Calculated properties

When Ba2CrO6Sb (Fm-3m, cubic) (+1.5% biaxial strain in the (111) plane, other dimensions held) is calculated with PBE0, the max. atomic spin moment ms is 2.646 Bohr magnetons, the strain energy Es is 7.155 meV atom⁻¹ and the average in-plane stress (σxx + σyy)/2 (tensile > 0) is 5.687 GPa.

When BeMn3O6 (R3) is calculated with hybrid DFT (HSE06), the max. atomic spin moment ms is 4.351 Bohr magnetons.

When Cl3Cr (R-3c, rhombohedral) is calculated with DFT (r2SCAN), the max. atomic spin moment ms is 2.776 Bohr magnetons. Experimentally, Cl3Cr (R-3) has an ordered moment of 2.86 μB (for Cr, at 5.5 K, by neutron diffraction, on a single crystal).

We ran DFT (r2SCAN) on C2FeN2SSe (Cm, monoclinic) (remark: not the ground state) and found that its max. atomic spin moment ms is 3.376 Bohr magnetons.

When stannite-type CoCu2GeSe4 is calculated with DFT (PBEsol), the max. atomic spin moment ms is 1.787 Bohr magnetons.

When NaMnCl3 (R-3) is calculated with PBEsol+U+SOC, the max. atomic spin moment ms is 4.647 Bohr magnetons and the maximum absolute m_orb over all atomic sites is 0.002 Bohr magnetons.

When Sr2ZrMnO6 (Fm-3m) is calculated with AM05+U+SOC (remark: not the ground state), the max. atomic spin moment ms is 3.024 Bohr magnetons and the maximum absolute m_orb over all atomic sites is 0.021 Bohr magnetons.

When IrLa6O12 (R-3, rhombohedral) (+2.4% uniaxial strain along [0001]) is calculated with vdW-DF-cx, the max. atomic spin moment ms is 1.481 Bohr magnetons.

When CsNaCrCl6 (P312) (on the lattice of CsNaMoCl6) is calculated with HSE12s, the max. atomic spin moment ms is 2.965 Bohr magnetons.

When Fe2OSe3Zn2 (C222, orthorhombic) (on the lattice of Fe2Zn2OTe3) is calculated with HISS (remark: doubtful: it relaxed to a cell whose proportions differ from the given one's by over 8%), the max. atomic spin moment ms is 3.718 Bohr magnetons.

We ran DFT (r2SCAN) on hexagonal Gd2O3 (P-3m1) (+2.25% shear strain between [1-100] and [0001]) and found that its max. atomic spin moment ms is 6.906 Bohr magnetons, its strain energy Es is 1.809 meV atom⁻¹ and its shearing stress is 1.818 GPa.

We ran hybrid DFT (HSE06) on FeLa2TiO6 (P21/c) and found that its max. atomic spin moment ms is 3.563 Bohr magnetons.

We ran DFT (PBEsol) on AuCrO2 (R-3m, rhombohedral) (on the lattice of AuNiO2) and found that its max. atomic spin moment ms is 2.474 Bohr magnetons.

We ran HISS on HgMn4S2Te3 (R3m, rhombohedral) (remark: not the ground state) and found that its max. atomic spin moment ms is 4.675 Bohr magnetons.

When MnO3Si (R-3, rhombohedral) is calculated with BLYP, the max. atomic spin moment ms is 4.431 Bohr magnetons.

When AgCuF6 (R-3, rhombohedral) is calculated with r2SCAN+SOC, the max. atomic spin moment ms is 0.021 Bohr magnetons.

We ran DFT (r2SCAN) on CoO (R3m) and found that its max. atomic spin moment ms is 2.376 Bohr magnetons. Experimentally, CoO (NaCl type, Fm-3m) has an ordered moment of 3.8 μB (for Co, extrapolated to 0 K).

When AlF5Mn (Immm, orthorhombic) (+2.4% biaxial strain in the (100) plane, other dimensions held) is calculated with DD-r2SCANH, the max. atomic spin moment ms is 4.523 Bohr magnetons. Experimentally, unstrained AlF5Mn (phase not stated) has an ordered moment of 4.05 μB (for Mn, 1.2 K).

When wolframite-type NiO4W (+1.5% biaxial strain in the (010) plane, other dimensions held) is calculated with optB88-vdW (remark: not the ground state), the max. atomic spin moment ms is 1.573 Bohr magnetons. Experimentally, NiO4W (P2/c) has an ordered moment of 2.25 μB (for Ni, by neutron diffraction, on a single crystal).

We ran DFT-LDA on F6NaRu (R-3, rhombohedral) and found that its max. atomic spin moment ms is 2.030 Bohr magnetons.

When CdF6In2Mn (Fm-3m, cubic) (on the lattice of In2MnZnF6) is calculated with DFT (r2SCAN), the max. atomic spin moment ms is 4.303 Bohr magnetons.

When CsMnO4Rb2 (I-4, tetragonal) is calculated with DFT (r2SCAN), the max. atomic spin moment ms is 1.566 Bohr magnetons.

We ran hybrid DFT (HSE06) on Pb2Fe2OS2F2 (I4/mmm) (on the lattice of Ba2Fe2OS2F2) and found that its max. atomic spin moment ms is 3.530 Bohr magnetons.

When Cs2V2Br5Cl (Amm2) is calculated with BLYP+U (remark: not the ground state), the max. atomic spin moment ms is 2.711 Bohr magnetons.

We ran hybrid DFT (HSE06) on Ca2Cl2MnO2 (I4/mmm, tetragonal) and found that its max. atomic spin moment ms is 4.216 Bohr magnetons.

We ran DFT-LDA on Mn2Pb3Se2Te3 (R3m, rhombohedral) (remark: not the ground state) and found that its max. atomic spin moment ms is 4.501 Bohr magnetons.

We ran PBEsol+SOC on GaInMnTe4 (I-4, tetragonal) (remark: not the ground state) and found that its max. atomic spin moment ms is 4.109 Bohr magnetons and its maximum absolute m_orb over all atomic sites is 0.038 Bohr magnetons.

When ordered Ni2Sn0.5Si0.5O4 (F-43m, cubic) is calculated with PBEsol+SOC, the max. atomic spin moment ms is 1.543 Bohr magnetons and the maximum absolute m_orb over all atomic sites is 0.143 Bohr magnetons.

When FeLa2O6Zn (R-3, rhombohedral) (at 10 GPa) is calculated with hybrid DFT (HSE06), the max. atomic spin moment ms is 1.850 Bohr magnetons.

We ran LAK on CrLi3Mo2O6 (C2/m, monoclinic) (remark: not the ground state; doubtful) and found that its max. atomic spin moment ms is 2.614 Bohr magnetons.

We ran WC on Nb2NiO6 (C2/m, monoclinic) and found that its max. atomic spin moment ms is 1.606 Bohr magnetons.

We ran DFT-LDA on CaFeOS (P21) (-2.4% biaxial strain in the (100) plane) and found that its max. atomic spin moment ms is 3.337 Bohr magnetons.